Computed values

According to PBE, LaSc₂S₄Br [P4/mmm, No. 123] has a bulk modulus of 54 GPa.
According to PBEsol, CsBiMo₂O₈ [P-3m1, No. 164] has a lowest optical phonon at the zone centre (negative if imaginary) of 23.54 cm⁻¹.
At the LDA level, ReSeTe [P3m1, No. 156] (in the WSeTe lattice) shows a magnetic moment of 0.00 μB per atom.
At the rev-vdW-DF2 level, Si8C7Ge [P3m1] (at 4 GPa) shows a lattice constant a of 3.045 Å, a lattice constant c of 22.96 Å, a density of 3.436 g/cm³, a mean distance to the nearest neighbour of 1.910 Å, a shortest distance from Ge to its first shell of neighbours of 2.485 Å and a longest distance from Ge to its first shell of neighbours of 2.485 Å.
At the PBEsol level, CdAl₂O₄ [Cmcm, No. 63] shows a lattice constant a of 2.884 Å, a lattice constant b of 9.511 Å, a lattice constant c of 9.722 Å, a density of 5.739 g/cm³, a mean distance to the nearest neighbour of 1.954 Å and a shortest distance from Cd to another atom of 2.238 Å.
According to PBE, ordered Ba₂Mg₀.₅Zn₀.₅As₂ [I222, No. 23] (-2.25% (001) biaxial strain) has a hole mass (harmonic mean over directions) of 0.488 m_e, an energy relative to the unstrained cell of 8.059 meV/atom and a mean in-plane stress, positive in tension of -1.831 GPa.
At the PBE level, Ta₃W₂C₅ [C2/m, No. 12] ((001) biaxial strain, ε_∥ = -4.5%, ε_⊥ = 0) shows a density of states within about 0.2 eV of the Fermi level of 0.332 states/eV per atom.
According to PET-OMAD-S (machine-learned potential), Ca4CCl4 [I4/mmm] (remark: without LO-TO splitting) has a highest zone-center phonon of 421 cm⁻¹.
At the LDA level, Zn3In2S6 [P3m1] (+3.6% biaxial strain in the (0001) plane) shows an energy relative to the unstrained cell of 18.54 meV/atom and a mean in-plane stress, positive in tension of 3.884 GPa.
According to optB86b-vdW, HfPtS₄ [P2/m, No. 10] (-1.5% (100) biaxial strain) has a computed band gap of 0.71 eV.
At the PBEsol level, Ni₄In [P-6m2, No. 187] shows a density of 9.210 g/cm³, a mean distance to the nearest neighbour of 2.487 Å, a lattice constant a of 2.727 Å, a lattice constant c of 19.57 Å and a mean distance from the Ni site to its 12 nearest neighbours of 2.602 Å.
At the PBE level, wurtzite-derived ZnSiN₂ (uniaxial strain ∥ [010]: +3%) shows a lattice constant a of 5.233 Å, a lattice constant b of 6.499 Å, a lattice constant c of 5.045 Å, a density of 4.703 g/cm³, a mean distance to the nearest neighbour of 1.838 Å and a shortest distance from Si to its first shell of neighbours of 1.758 Å. In the lab, ZnSiN2 (Pna21) shows a = 5.246, b = 6.28, c = 5.022 Å (powder XRD, on the paper's own axes).
According to PBEsol, Li2InCd [Fm-3m] (at 2 GPa) has a Poisson's ratio (Hill average) of 0.255, a longitudinal speed of sound in a polycrystal of 3.743 km/s, a transverse speed of sound in a polycrystal of 2.147 km/s and an elastic Debye temperature of 276.1 K.
At the PW91 level, Fe₂CoAl [P4/mmm, No. 123] (+4.5% shear, axes [110] and [001]) shows a magnetic moment of 1.37 μB per atom.
At the rigid-ion Morse (force field) level, CoNiO2 [R-3m] (+1.2% biaxial strain in the (11-20) plane) shows an energy relative to the unstrained cell of 2.916 meV/atom and a mean in-plane stress, positive in tension of 4.094 GPa.
At the LAK level, HfTa₃Si₄ [Pmm2, No. 25] shows a density of states within about 0.2 eV of the Fermi level of 0.351 states/eV per atom.